Computed values

r2SCAN+rVV10 shifted to the HSE06 gap run on silver palladium bromide Ag2PdBr4 (No. 64) finished: RI (long-wavelength limit) = 2.42, electronic part of the relative permittivity (εel) = 5.87, refractive index at a wavelength of 589 nm = 2.88, long-wavelength birefringence = 0.055, 589 nm birefringence = 0.333, threshold energy for direct absorption of 1 per micrometer = 1.90 eV
r2SCAN+rVV10 shifted to the HSE06 gap run on C2H5O5P (No. 19) finished: RI (long-wavelength limit) = 1.60, electronic part of the relative permittivity (εel) = 2.55, refractive index at a wavelength of 589 nm = 1.61, long-wavelength birefringence = 0.136, 589 nm birefringence = 0.141, constringence = 72
r2SCAN+U shifted to the HSE06 gap run on Sr2Ni(SeO3)3 (No. 2) finished: RI (long-wavelength limit) = 1.83, electronic part of the relative permittivity (εel) = 3.34, refractive index at a wavelength of 589 nm = 1.86, long-wavelength birefringence = 0.047, 589 nm birefringence = 0.049, constringence = 38
r2SCAN shifted to the HSE06 gap run on KInSiF6 (No. 149) finished: RI (long-wavelength limit) = 1.51, electronic part of the relative permittivity (εel) = 2.28, refractive index at a wavelength of 589 nm = 1.53, long-wavelength birefringence = 0.002, 589 nm birefringence = 0.001, constringence = 30
r2SCAN+U shifted to the HSE06 gap run on Cr3W(PO4)6 (No. 1) finished: RI (long-wavelength limit) = 2.07, electronic part of the relative permittivity (εel) = 4.29, refractive index at a wavelength of 589 nm = 2.77, long-wavelength birefringence = 0.076, 589 nm birefringence = 0.205, threshold energy for direct absorption of 1 per micrometer = 2.11 eV
r2SCAN+U shifted to the HSE06 gap run on lithium iron oxide LiFe3O4 (No. 2) finished: RI (long-wavelength limit) = 2.42, electronic part of the relative permittivity (εel) = 5.85, refractive index at a wavelength of 589 nm = 2.51, long-wavelength birefringence = 0.398, 589 nm birefringence = 1.086, threshold energy for direct absorption of 1 per micrometer = 1.40 eV
r2SCAN+rVV10 shifted to the HSE06 gap run on CaLaAgTe2Se (Cmcm) finished: RI (long-wavelength limit) = 2.88, electronic part of the relative permittivity (εel) = 8.28, refractive index at a wavelength of 589 nm = 3.41, long-wavelength birefringence = 0.136, 589 nm birefringence = 0.348, threshold energy for direct absorption of 1 per micrometer = 1.98 eV
r2SCAN shifted to the HSE06 gap run on rhombohedral dysprosium oxide fluoride finished: RI (long-wavelength limit) = 1.78, electronic part of the relative permittivity (εel) = 3.16, refractive index at a wavelength of 589 nm = 1.80, long-wavelength birefringence = 0.025, 589 nm birefringence = 0.027, constringence = 62
r2SCAN shifted to the HSE06 gap run on Ca5MnP4 (Cm) finished: RI (long-wavelength limit) = 2.70, electronic part of the relative permittivity (εel) = 7.29, refractive index at a wavelength of 589 nm = 3.17, long-wavelength birefringence = 0.035, 589 nm birefringence = 0.127, threshold energy for direct absorption of 1 per micrometer = 2.16 eV
r2SCAN shifted to the HSE06 gap run on strontium indium tantalum oxide Sr2InTaO6 (No. 12) finished: RI (long-wavelength limit) = 1.97, electronic part of the relative permittivity (εel) = 3.88, refractive index at a wavelength of 589 nm = 2.00, long-wavelength birefringence = 0.019, 589 nm birefringence = 0.020, constringence = 39
r2SCAN shifted to the HSE06 gap run on Li2O (Fm-3m) finished: RI (long-wavelength limit) = 1.61, electronic part of the relative permittivity (εel) = 2.60, refractive index at a wavelength of 589 nm = 1.63, constringence = 54, threshold energy for direct absorption of 1 per micrometer = 7.16 eV, theoretical absorption onset energy minus bandgap = 0.51 eV [expt.: refractive index 1.644 (antifluorite (C1), at 589 nm), electronic permittivity 2.68 (infrared reflectivity)]
r2SCAN+rVV10 shifted to the HSE06 gap run on ordered BaTe0.5S0.5 (No. 160) finished: RI (long-wavelength limit) = 2.25, electronic part of the relative permittivity (εel) = 5.08, refractive index at a wavelength of 589 nm = 2.42, long-wavelength birefringence = 0.079, 589 nm birefringence = 0.098, threshold energy for direct absorption of 1 per micrometer = 2.72 eV
r2SCAN+rVV10 shifted to the HSE06 gap run on CeUH2Br4 (No. 187) finished: RI (long-wavelength limit) = 2.00, electronic part of the relative permittivity (εel) = 4.00, refractive index at a wavelength of 589 nm = 2.05, long-wavelength birefringence = 0.104, 589 nm birefringence = 0.122, threshold energy for direct absorption of 1 per micrometer = 2.57 eV
r2SCAN+rVV10 shifted to the HSE06 gap run on cesium potassium gold selenide CsKAu2Se2 (No. 38) finished: RI (long-wavelength limit) = 2.22, electronic part of the relative permittivity (εel) = 4.95, refractive index at a wavelength of 589 nm = 2.36, long-wavelength birefringence = 0.381, 589 nm birefringence = 0.461, threshold energy for direct absorption of 1 per micrometer = 3.24 eV
r2SCAN shifted to the HSE06 gap run on Ba3GdRu2O9 (P63/mmc) finished: RI (long-wavelength limit) = 2.44, electronic part of the relative permittivity (εel) = 5.93, refractive index at a wavelength of 589 nm = 2.56, long-wavelength birefringence = 0.332, 589 nm birefringence = 0.784, threshold energy for direct absorption of 1 per micrometer = 1.60 eV
r2SCAN shifted to the HSE06 gap run on α-nitrate of potash finished: RI (long-wavelength limit) = 1.52, electronic part of the relative permittivity (εel) = 2.32, refractive index at a wavelength of 589 nm = 1.54, long-wavelength birefringence = 0.253, 589 nm birefringence = 0.272, constringence = 44 [expt.: refractive index 1.335 (at 589 nm, lower of two listed indices), size of the birefringence 0.17 (orthorhombic nitre, at 589 nm)]
r2SCAN+U+rVV10 shifted to the HSE06 gap run on CsNiSbCl6 (No. 149) finished: RI (long-wavelength limit) = 1.84, electronic part of the relative permittivity (εel) = 3.38, refractive index at a wavelength of 589 nm = 1.89, long-wavelength birefringence = 0.043, 589 nm birefringence = 0.048, constringence = 20
r2SCAN+U shifted to the HSE06 gap run on Mg3NiO4 (Pm-3m) finished: RI (long-wavelength limit) = 1.82, electronic part of the relative permittivity (εel) = 3.31, refractive index at a wavelength of 589 nm = 1.85, constringence = 39, threshold energy for direct absorption of 1 per micrometer = 5.48 eV, theoretical absorption onset energy minus bandgap = 0.40 eV
r2SCAN shifted to the HSE06 gap run on Cs3Cr2O8H (No. 15) finished: RI (long-wavelength limit) = 1.84, electronic part of the relative permittivity (εel) = 3.37, refractive index at a wavelength of 589 nm = 1.89, long-wavelength birefringence = 0.096, 589 nm birefringence = 0.103, constringence = 21
r2SCAN shifted to the HSE06 gap run on strontium silver fluoride SrAg2F11 (No. 140) finished: RI (long-wavelength limit) = 2.28, electronic part of the relative permittivity (εel) = 5.21, refractive index at a wavelength of 589 nm = 1.98, long-wavelength birefringence = 0.542, 589 nm birefringence = 0.230, threshold energy for direct absorption of 1 per micrometer = 1.80 eV
r2SCAN shifted to the HSE06 gap run on lithium magnesium rhodium hydride LiMgRhH6 (No. 215) finished: RI (long-wavelength limit) = 2.13, electronic part of the relative permittivity (εel) = 4.56, refractive index at a wavelength of 589 nm = 2.20, constringence = 24, threshold energy for direct absorption of 1 per micrometer = 4.84 eV, theoretical absorption onset energy minus bandgap = 0.99 eV
r2SCAN+rVV10 shifted to the HSE06 gap run on C16H28MnN10O10 (No. 2) finished: RI (long-wavelength limit) = 1.61, electronic part of the relative permittivity (εel) = 2.60, refractive index at a wavelength of 589 nm = 1.63, long-wavelength birefringence = 0.128, 589 nm birefringence = 0.136, constringence = 51
r2SCAN+rVV10 shifted to the HSE06 gap run on Tl2AgBr2Cl2 (No. 25) finished: RI (long-wavelength limit) = 2.58, electronic part of the relative permittivity (εel) = 6.64, refractive index at a wavelength of 589 nm = 2.01, long-wavelength birefringence = 0.933, 589 nm birefringence = 0.128, threshold energy for direct absorption of 1 per micrometer = 1.04 eV
r2SCAN+rVV10 shifted to the HSE06 gap run on C6H8NNaO5 (No. 46) finished: RI (long-wavelength limit) = 1.80, electronic part of the relative permittivity (εel) = 3.24, refractive index at a wavelength of 589 nm = 1.96, long-wavelength birefringence = 0.696, 589 nm birefringence = 1.027, threshold energy for direct absorption of 1 per micrometer = 2.88 eV
r2SCAN+rVV10 shifted to the HSE06 gap run on KNaZnS2 (C2/c) finished: RI (long-wavelength limit) = 1.96, electronic part of the relative permittivity (εel) = 3.85, refractive index at a wavelength of 589 nm = 2.03, long-wavelength birefringence = 0.086, 589 nm birefringence = 0.091, constringence = 19
r2SCAN shifted to the HSE06 gap run on CsSb2F7 (No. 15) finished: RI (long-wavelength limit) = 1.62, electronic part of the relative permittivity (εel) = 2.62, refractive index at a wavelength of 589 nm = 1.64, long-wavelength birefringence = 0.066, 589 nm birefringence = 0.072, constringence = 41
r2SCAN+rVV10 shifted to the HSE06 gap run on cesium rubidium indium chloride CsRbIn2Cl4 (No. 10) finished: RI (long-wavelength limit) = 1.85, electronic part of the relative permittivity (εel) = 3.43, refractive index at a wavelength of 589 nm = 1.91, long-wavelength birefringence = 0.008, 589 nm birefringence = 0.004, constringence = 18
r2SCAN shifted to the HSE06 gap run on magnesium scandium aluminum oxide MgScAlO4 (No. 160) finished: RI (long-wavelength limit) = 1.80, electronic part of the relative permittivity (εel) = 3.25, refractive index at a wavelength of 589 nm = 1.83, long-wavelength birefringence = 0.070, 589 nm birefringence = 0.074, constringence = 46 [expt.: MgScAlO4 (R-3m): refractive index 1.8148 (at 1690 nm, in the basal plane, Mueller-matrix ellipsometry)]
r2SCAN shifted to the HSE06 gap run on cadmium iron protactinium oxide CdFePa2O8 (No. 82) finished: RI (long-wavelength limit) = 2.46, electronic part of the relative permittivity (εel) = 6.07, refractive index at a wavelength of 589 nm = 2.71, long-wavelength birefringence = 0.094, 589 nm birefringence = 0.354, threshold energy for direct absorption of 1 per micrometer = 1.82 eV
r2SCAN+rVV10 shifted to the HSE06 gap run on BaCa3S4 (P4/mmm) finished: RI (long-wavelength limit) = 2.13, electronic part of the relative permittivity (εel) = 4.54, refractive index at a wavelength of 589 nm = 2.22, long-wavelength birefringence = 0.003, 589 nm birefringence = 0.005, constringence = 17
r2SCAN shifted to the HSE06 gap run on vanadium cobalt iridium germanide V2CoIrGe2 (No. 6) finished: RI (long-wavelength limit) = 4.56, electronic part of the relative permittivity (εel) = 20.8, refractive index at a wavelength of 589 nm = 7.22, long-wavelength birefringence = 0.051, 589 nm birefringence = 0.098, threshold energy for direct absorption of 1 per micrometer = 1.78 eV
r2SCAN+rVV10 shifted to the HSE06 gap run on C2H18N18 (No. 2) finished: RI (long-wavelength limit) = 1.75, electronic part of the relative permittivity (εel) = 3.05, refractive index at a wavelength of 589 nm = 1.81, long-wavelength birefringence = 0.446, 589 nm birefringence = 0.568, threshold energy for direct absorption of 1 per micrometer = 3.42 eV